Calculated properties

We ran RPBE on trigonal manganese iron telluride MnFeTe2 (space group P-3m1, no. 164) (remark: doubtful: it includes the strain energy of another functional's geometry) and found that its E_form is -0.03 eV per atom. We ran PBE on orthorhombic SnBi2SeS2 (space group Immm, no. 71) and found that its calculated band gap is 0.00 eV. When the (0001) facet of hcp Ag (18.8 Å film) is calculated with PBEsol, the surface energy is 1.01 J/m^2. As measured, Ag (Fm-3m) has a mean surface energy of 1.13 J/m². We ran PET-MAD-S 1.6 (machine-learned potential) on La2O3 (space group P-3m1) and found that its atomic volume is 16.3 Å3/atom. Experimentally, La2O3 (Ia-3) has a volume of 18.62 Å³/atom (diffraction).